First-principles data

* magnesium tantalate in Pbcn: DFT (r2SCAN) ΔHf -3.09 eV per atom
* LiAlSiO4 in P6422: DFT (r2SCAN) energy of the self-trapped hole level above the valence band maximum 2.58 eV, self-trapping energy EST of a hole 0.90 eV, energy level above the VBM of a hole self-trapped on O 2.58 eV
* 2H-silicon carbide in P63mc: r2SCANh ΔHf -0.31 eV per atom [measured: SiC (cubic, beta, F-43m): formation enthalpy -65.3 kJ/mol (298.15 K)]
* SnGeO4 in Pbcn: DFT (r2SCAN) bulk modulus 225 GPa
* strontium mercury oxide SrHgO2 in R-3m, point defect K_Sr: r2SCAN, against HSE06's band edges acceptor charge transition level referenced to the VBM 0.86 eV, deepest defect level measured from the nearest band edge 0.86 eV
* zirconium tantalum carbide ZrTaC2 in R-3m: r2SCAN, with faces that a learned potential relaxed and DFT didn't E_f (5 nm NP, from slabs relaxed by MLIP, not DFT) -0.668 eV per atom
* Cs2TeSe2 in Cmc21: r2SCAN+rVV10 bulk modulus 16 GPa
* TlCu4Mg8Al3Se16 in P-4m2: an optimally tuned hybrid (PBE-based) tuned amount of Fock exchange in the short range 30.1 %, quadratic spread of the Wannier function used to tune the functional 0.65 Å²
* KSrIrTaO6 in F-43m: DFT (r2SCAN) modulus of rigidity (G) 105 GPa, modulus of elasticity in tension 270 GPa
* La3RuSbSiO2Br in P4/nmm: DFT (r2SCAN) volume per atom 21.9 Å3/atom
* Ca15HgO16 in Im-3m: DFT (r2SCAN) bulk modulus 117 GPa
* (110) dysprosium oxyfluoride surface in F-43m: DFT (r2SCAN) (remark: 4f levels left out) ionisation energy 5.60 eV
* Sc2Nb2AlC2Br in P63/mmc: DFT (r2SCAN) total magnetic moment per atom 0.00 μB per atom
* cobalt vanadium oxide Co3V8O24 in P-1: r2SCAN+U total magnetic moment per atom 0.00 μB per atom
* Zr-Pd compound ZrPd3 in Pm-3m: DFT (PBEsol) mass density 10.90 g cm⁻³, decomposition energy ΔEd (compound minus competing phases) 21 meV atom⁻¹, density of states at the Fermi level 0.23 per eV per atom
* Pd-Pt-In-Al compound Pd7PtIn2Al2 in Pm: r2SCAN+rVV10 mass density 11.06 g cm⁻³, decomposition energy ΔEd (compound minus competing phases) 20 meV atom⁻¹, E_coh 4.87 eV per atom, density of states at the Fermi level 0.40 per eV per atom
* cesium dysprosium zinc selenide CsDyZnSe3 in Cmcm: r2SCAN+rVV10 ΔHf -1.67 eV per atom
* (100) Zn2(NH2)F3 surface in C2: DFT (r2SCAN) surface formation energy 0.33 J m-2
* ilmenite-type silver antimonate: hybrid DFT (HSE06) calculated energy band gap 1.80 eV [measured: optical gap 2.5 eV (at room temperature, by spectroscopic ellipsometry, on a pressed pellet)]
* scandium oxyhydroxide in I4/m: r2SCAN+rVV10 mass density 2.72 g cm⁻³, decomposition energy ΔEd (compound minus competing phases) 66 meV atom⁻¹, E_coh 5.86 eV per atom [measured: ScO(OH) (orthorhombic, Cmcm): density 3020 kg/m³]
* calcium magnesium fluoride Ca3Mg5F16 in P21/c, (30-1)-oriented surface: r2SCAN+rVV10 (remark: perhaps lowered by a distortion) surface formation energy 0.83 J m-2
* HgZn2SiS5 in P1: r2SCAN+rVV10 volume per atom 21.0 Å3/atom
* Sc5B8Bi2 in P-6m2: r2SCAN+rVV10 total magnetic moment per atom 0.00 μB per atom
* beryllium tantalum nitride Be3TaN3 in P-6m2: DFT (r2SCAN) mass density 7.45 g cm⁻³, decomposition energy ΔEd (compound minus competing phases) 98 meV atom⁻¹, E_coh 5.98 eV per atom